Simulation summary

Ti2V2S7Se (Pm) was studied in PBE+D3(BJ), where its net spin moment equals 0.13 μB/atom.

manganese gallium nitride (Pm-3m) was studied in rSCAN, where its net spin moment equals 2.06 μB/atom.

Be3MnCoZn3 (P-4m2) (+4.5% shear strain between [110] and [001]) was studied in DFT (PBE), where its net spin moment equals 0.26 μB/atom.

Within PW91, VSnS4 (Cmmm) (on the lattice of NbSnS4) is found to have a net spin moment of 0.17 μB/atom.

CrFeCoAg (F-43m) (on the lattice of CrFeCoZn) was studied in DFT-LDA (remark: doubtful: the cells may be in different spin or electronic states, so their differences needn't come from the stated change), where its net spin moment equals 0.67 μB/atom.

Rb2KNiO3 (P2_1/c) was studied in r2SCAN meta-GGA, where its net spin moment equals 0.00 μB/atom.

Within DFT (PBEsol), Fe2OSe (R-3m) (remark: not the ground state) is found to have a net spin moment of 1.54 μB/atom.

Within rSCAN, an isolated sheet of MnBi2Te4 is found to have a net spin moment of 0.71 μB/atom.

CoPdNi2 (Pmm2) (-2.4% biaxial strain in the (010) plane) was studied in DFT (PBEsol), where its net spin moment equals 0.85 μB/atom.

Within DFT (PBE), Ti2MnOs (Fm-3m) is found to have a net spin moment of 0.12 μB/atom.

Within PBE+U, Cs3Cu2FeF9 (P4/mmm) is found to have a net spin moment of 0.40 μB/atom.

Within PBE+U, barium cobalt tantalate (C2/m) is found to have a net spin moment of 0.20 μB/atom. When Ba3CoTa2O9 (hexagonal (trigonal) triple perovskite, P-3m1) is measured, the saturation moment per atom is 0.1033 μB (powder, 2.1 K, magnetisation isotherm).

Li2MnN2 (P-3m1) (+0.75% uniaxial strain along [1-100]) was studied in r2SCAN meta-GGA, where its net spin moment equals 0.60 μB/atom.

Na4InFe3O8 (C2/m) was studied in PBE+U, where its net spin moment equals 0.31 μB/atom.

La4AgVO8 (Cmmm) was studied in PBE+U, where its net spin moment equals 0.00 μB/atom.

Within DFT (PBE), CrNi3 (R-3m) (-3.6% biaxial strain in the (0001) plane, other dimensions held) is found to have a net spin moment of 0.29 μB/atom.